Simulation summary

Formula & Space group & Case & Functional & Remark & Calculated band-gap energy [eV] & experiment \\
\hline
Pb3SSeTe & P3m1 & - & HSE & - & 1.0 & - \\
monoclinic Sr$_{2}$TaNbF$_{14}$ & #6 & +1.5% biaxial strain in the (001) plane, other dimensions held & r²SCANh & - & 6.5 & - \\
rock-salt GeSe & #225 & - & PBEsol0 & doubtful: the k-points may have missed a band edge, or a crossing of bands & 0.8 & GeSe (Pnma): band gap = 1.08 eV (powder, optical reflectance) \\
orthorhombic In$_{2}$S & #63 & - & HSE12s & - & 0.0 & - \\
rhombohedral Mg$_{3}$ZnTi$_{2}$O$_{8}$ & #166 & - & r²SCAN & - & 4.2 & - \\
hexagonal LiIO$_{3}$ & - & +0.8% biaxial strain in the (0001) plane & GGA-PBEsol & - & 3.4 & unstrained LiIO3 (P63): band gap = 4.37 eV (room-temperature experimental gap) \\
rhombohedral In$_{2}$Al$_{3}$As$_{3}$P$_{2}$ & #160 & - & r²SCAN & - & 1.8 & - \\
rhombohedral CaBi$_{2}$SnO$_{6}$ & #146 & +0.5% uniaxial strain along [11-20] & HSE12 & - & 4.7 & - \\
tetragonal HfO$_{2}$ & #137 & -1.2% biaxial strain in the (001) plane & WC & - & 4.7 & HfO2 (phase not stated): band gap = 6.0 eV (gate oxide) \\
monoclinic Fr$_{2}$Rb$_{2}$Cu$_{3}$AgTe$_{4}$ & #8 & - & HSEsol & - & 1.2 & - \\
rhombohedral YCd$_{2}$AsO$_{6}$ & #146 & - & HSE & - & 3.6 & - \\
monoclinic Cu$_{3}$Al$_{5}$ & #10 & - & vdW-DF2 & - & 0.0 & - \\
Zr2S & P63/mmc & +0.75% uniaxial strain along [0001] & HSEsol & - & 0.0 & - \\
orthorhombic ZnSbTe & #31 & - & r²SCAN+SOC & - & 0.0 & - \\
tetragonal MgMoO$_{4}$ & #141 & - & HSE & - & 5.2 & MgMoO4 (C2/m): optical gap = 4.97 eV (the energy at which the edge's Urbach tails converge, from 100 to 500 K, by optical absorption, on a single crystal) \\
monoclinic HgCN$_{2}$ & #14 & +1.2% uniaxial strain along [001] & HSE & - & 3.2 & - \\